Computed values

In the lab, bulk BiSbSe2Te (tetradymite solid solution, R-3m) shows a band gap of 0.3 eV (77 K, scanning tunneling spectroscopy). Calculations on a sheet of BiSbSe2Te (space group P2/m) (2 layers) with HSE06@PBE yield a computed smallest direct gap of 0.933 eV.